Computed values

Tm3RhGe2 in Pnma, No. 62 was studied in r2SCAN, where its cell volume per atom equals 21.9 Å³ per atom. B at an interstitial site (B(i)) in Sc8ZrN6 in R-3, No. 148 was studied in r2SCAN, where its B binding energy (one added atom) equals 0.61 eV, its volume occupied by a single inserted B atom equals 5.8 Å³ and its net spin moment change of the simulation cell after inserting one boron atom equals 0.00 μB. Within DD-r2SCANH with spin-orbit coupling, β-NaFeO2-type LGSe is found to have a calculated VBM–CBM gap of 3.68 eV. Experimentally, it has a band gap of 3.57 eV. The (013) facet of BaAu2As4 in Fddd, No. 70 was studied in r2SCAN, where its surface formation energy equals 0.50 J/m^2. sodium fluoride in F-43m, No. 216 was studied in r2SCAN, where its calculated density equals 2.15 g cm⁻³, its energy relative to competing phases equals 138 meV/atom and its cohesive energy (E_coh) equals 3.79 eV per atom. Measurements on NaF (Fm-3m) find a cohesive energy of 3.97 eV per atom (with the zero-point energy taken out). Measurements on NaF (villiaumite, cubic, Fm-3m) find a density of 2.79 g/cm³. The (111) facet of L12 ScPt3 in Pm-3m, No. 221 was studied in RPA, on RPBE's structures, where its RPA adsorption energy of CO equals -1.45 eV. Within r2SCAN, SmMgAu in P-62m, No. 189 is found to have a G of 23 GPa and an elastic modulus (E) of 63 GPa. K4Na4W7MoO24 in P4mm, No. 99 was studied in r2SCAN+rVV10, where its enthalpy of formation equals -2.35 eV per atom. Within r2SCAN, Y3InN2 in P6_3/mmc, No. 194 is found to have a surface energy of the most stable facet and termination of 1.31 J/m^2 and a work function of the most stable termination of the lowest-energy surface of 4.38 eV. Within HSE06, K2TlGdI6 in P2_1/c, No. 14 is found to have a calculated VBM–CBM gap of 3.57 eV. The (11-1) facet of SrCa7V8O16 in C2, No. 5 was studied in r2SCAN (remark: may be polar), where its surface formation energy equals 1.36 J/m^2. Ca7Ga3N2 in Cmmm, No. 65 was studied in r2SCAN+rVV10, where its B0 equals 51 GPa.